With rVV10, we obtain for SnGeSb4Se8 (C2/m) a formation energy of -0.29 eV/atom.

With r²SCAN, we obtain for FeSe₂ (Pa3̄) (remark: doubtful: it includes the strain energy of another functional's geometry) a formation energy of -0.25 eV/atom. When FeSe2 (Pnnm) is measured, the formation enthalpy is -108.7 kJ/mol (powder, 298.15 K, assessed thermochemical data).

With MACE-MPA-0 (machine-learned potential), we obtain for Al₃GaO₆ (Cm) a formation energy of -2.86 eV/atom.

With PBEsol, we obtain for Mo2ZrTiO8 (C222) a formation energy of -2.51 eV/atom.

Calculations on NiCu6 (C2/m) with PET-OMat-S (machine-learned potential) yield a formation energy of 0.00 eV/atom.

With LDA, we obtain for CoCuGeSi (Pmn21) (remark: doubtful: it includes the strain energy of another functional's geometry) a formation energy of -0.22 eV/atom.

With PBE, we obtain for Si₄TaTi (P2₁/m) a formation energy of -0.42 eV/atom.

With PBE, we obtain for In3GaSbP3 (R3m) a formation energy of -0.18 eV/atom.

With PBEsol, we obtain for CuSn₄ (Ccce) a formation energy of -0.03 eV/atom.

Calculations on Cu₃Sn (P6₃/mmc) with LDA (remark: doubtful: it includes the strain energy of another functional's geometry) yield a formation energy of 0.03 eV/atom. In the lab, Cu3Sn (orthorhombic Cu3Ti type, Pmmn) shows a formation enthalpy of -32.8 kJ/mol, or -0.085 eV/atom.

Calculations on a 2D form of Cl₂HfN₂Ti (P2₁/m) (1 layer thick) with PET-MAD-S 1.6+D3(BJ) (machine-learned potential) yield a formation energy of -1.97 eV/atom.

Calculations on theta-NTa with r²SCAN+SOC (remark: doubtful: it includes the strain energy of another functional's geometry) yield a formation energy of -1.33 eV/atom. Experiment gives NTa (phase not stated) a formation enthalpy of -58.2 kcal/mol, or -1.26 eV/atom (298 K).

Calculations on normal spinel Mg2SnO4 (Fd-3m) with PBE yield a formation energy of -2.23 eV/atom.

Calculations on CoFe (Imma) with PBEsol yield a formation energy of -0.01 eV/atom.

With PBE+D3(BJ), we obtain for Ga₃InSb₄ (Amm2) a formation energy of -0.09 eV/atom.

With r²SCAN+D3(BJ), we obtain for a 2D form of MoO₄W (Cm) (1 layer thick) a formation energy of -1.99 eV/atom.